DFT results

monoclinic arsenic telluride, (001) biaxial strain, ε = -1% by DD-r2SCANH => calculated direct gap Eg,dir 0.737 eV; vs lab value: unstrained As2Te3 (C2/m): band gap = 1.0 eV (298 K)
Ba2Cd2P2O in I4/mmm by hybrid DFT (HSE06) => calculated direct gap Eg,dir 0.498 eV, arithmetic mean of the Voigt and Reuss shear moduli 27.60 GPa, VRH Young's modulus 70.08 GPa, elastic constant C11 104.6 GPa, elastic constant C12 52.61 GPa, elastic constant C13 20.20 GPa
tetragonal barium zirconate in I4/mcm, No. 140, +3% shear deformation between [110] and [001] by PBE0 => calculated direct gap Eg,dir 5.356 eV; vs lab value: unstrained BaZrO3 (cubic perovskite, Pm-3m): smallest direct gap = 4.89 eV (UV-visible transmittance)
orthorhombic Cu2CdHfSe2Te2 in Fmm2, No. 42, (001) biaxial strain, ε = -0.5% by hybrid DFT (HSE06) => calculated direct gap Eg,dir 1.701 eV